Calculations on bismuth diselenide (BiSe2) in P63/mmc with PET-MAD-S 1.6 (machine-learned potential) (remark: doubtful: it includes the strain energy of another functional's geometry) yield an energy relative to the C2/m structure of 269.1 meV/atom.

With DFT (r2SCAN), we obtain for GaIn3N8Sc4 in Pm a density of 6.267 g/cm³, a mean distance to the nearest neighbour of 2.231 Å, a lattice constant a of 5.566 Å, a lattice constant b of 3.213 Å, a lattice constant c of 10.61 Å and a β of the conventional cell of 99.63 °.

Calculations on S3Sb4Se3 in Pmc21 (+1.2% uniaxial strain along [001]) with PBE+D3(BJ) yield an electron effective mass of 0.38 m_e.

Calculations on 3C-SiC in F-43m (+1% uniaxial strain along [110]) with MEAM (force field) yield a volume of 10.4 Å³/atom. Experimentally, unstrained SiC (F-43m) has a volume of 10.35 Å³/atom (diffraction).

Calculations on cinnabar mercury telluride with GW (G0W0@PBE) yield a computed band gap of 1.01 eV. In the lab, HgTe (phase not stated) shows a band gap of 0.0 eV (zero-gap material).

With rev-vdW-DF2, we obtain for Ag5Cl4F in I4/mmm an electron effective mass of 0.29 m_e.

Calculations on gallium niobate (GaNbO4) in Pmc21 with SevenNet-0 (machine-learned potential) (remark: without LO-TO splitting) yield a highest zone-center phonon of 938 cm-1.

With DFT-LDA, we obtain for tetragonal BiOBr in P4/nmm an elastic constant C33 of 40.24 GPa, an elastic constant C44 of 24.88 GPa and a Poisson's ratio (Hill average) of 0.256.

Calculations on FePd2Pt in Fm-3m (at 8 GPa) with DFT (PBEsol) yield a volume of 13.8 Å³/atom.

Calculations on MoNb3S8 in Cm with DFT (PBE) yield a density of states within about 0.4 eV of the Fermi level of 0.514 states/eV per atom.

Calculations on HfSi2N4 in I-42d (on the lattice of GeSi2N4) with r2SCAN0 yield a computed smallest direct gap of 5.282 eV.

With DFT (PBE), we obtain for CaZrAg2Pb2 in P-62m a formation energy of -0.19 eV/atom.

Calculations on C4Ta2TiV in Pmmm (+1.6% biaxial strain in the (010) plane, other dimensions held) with DFT (PBEsol) yield a mean distance to the nearest neighbour of 2.172 Å, a shortest distance from C to its first shell of neighbours of 2.172 Å and a longest distance from C to its first shell of neighbours of 2.227 Å.

Calculations on Al2O6SnSr in P-3m1 with rSCAN (remark: doubtful) yield a hole mass (harmonic mean over directions) of 3.760 m_e.

Calculations on GaAl3N4 in Pm with DFT (r2SCAN) yield a computed band gap of 4.15 eV. In experiments on GaAl3N4 (alloy, P63mc), the band gap is 5.2 eV (film, doped, 295 K, photoluminescence).

With DFT (PBEsol), we obtain for cesium platinide (Cs2Pt) in P63/mmc a computed band gap of 1.80 eV.

With DFT (PBE), we obtain for In2MgO6Si in P-6m2 (on the lattice of MgIn2GeO6) (remark: doubtful: the gap is so narrow that the bands may be inverted) an electron effective mass of 0.17 m_e.

Calculations on AsBrNaY in P4/mmm (-1% biaxial strain in the (001) plane) with DFT (PBEsol) (remark: doubtful) yield a density of states within about 0.2 eV of the Fermi level of 0.032 states/eV per atom.

Calculations on O10Ta3V in Pm with WC (remark: doubtful) yield an electron effective mass of 1.51 m_e.

Calculations on Ca2MgMn2O7 in I4/mmm with PBE+U yield a magnetic moment of 0.00 μB/atom.

Calculations on GdO8V2Y in I-4m2 with PBE+U yield a magnetic moment of 0.58 μB/atom.

Calculations on Sr2HfSnO6 in Fm-3m (at 2 GPa) with DFT (PBE) yield a lattice constant a of 8.217 Å, a density of 6.804 g/cm³, a mean distance to the nearest neighbour of 2.222 Å, a shortest distance from Sn to its first shell of neighbours of 2.050 Å, a longest distance from Sn to its first shell of neighbours of 2.050 Å and a change in volume of -1.270 %.

With hybrid DFT (HSE06), we obtain for Al2GaInO6 in P-6m2 a computed band gap of 3.35 eV.

Calculations on FPW in P-6m2 (at 1 GPa) with DFT-LDA yield a density of states within about 0.2 eV of the Fermi level of 0.875 states/eV per atom.

Calculations on W3MoGeSi7 in Pm (-2% biaxial strain in the (010) plane) with vdW-DF-cx yield a density of states within about 0.4 eV of the Fermi level of 0.121 states/eV per atom.

With DFT (PBEsol), we obtain for Ge2Si in P3m1 (+1.5% uniaxial strain along [11-20], other dimensions held) a computed smallest direct gap of 0.305 eV.

Calculations on AlGa2InSb4 in R3m (-1.5% uniaxial strain along [0001]) with DFT (r2SCAN) yield an energy relative to the unstrained cell of 2.009 meV/atom and a uniaxial stress, positive in tension of -1.404 GPa.

With DFT (r2SCAN), we obtain for O9Pb3SnTi2 in P4mm (-1.6% biaxial strain in the (001) plane) a lattice constant a of 3.898 Å, a lattice constant c of 13.15 Å, a density of 8.143 g/cm³, a mean distance to the nearest neighbour of 2.036 Å, a shortest distance from Ti to its first shell of neighbours of 1.770 Å and a longest distance from Ti to its first shell of neighbours of 2.475 Å.

Calculations on Sc4InN5 in R-3m with DFT-LDA yield a formation energy of -1.91 eV/atom.

With DFT (r2SCAN), we obtain for willemite-II silicon nitride (-3% biaxial strain in the (111) plane) a computed smallest direct gap of 4.710 eV. Experiment gives unstrained Si3N4 (cubic spinel, Fd-3m) a band gap of 4.8 eV (powder, soft X-ray absorption and emission spectroscopy).

With PET-OMAD-S (machine-learned potential), we obtain for Ga2N5Sc3 in I4/mmm a volume of 10.6 Å³/atom.

Calculations on Ge4PbSi3 in P3m1 (-4.5% biaxial strain in the (0001) plane, other dimensions held) with DFT (PBEsol) yield a density of states within about 0.4 eV of the Fermi level of 0.198 states/eV per atom and a mean in-plane stress, positive in tension of -8.817 GPa.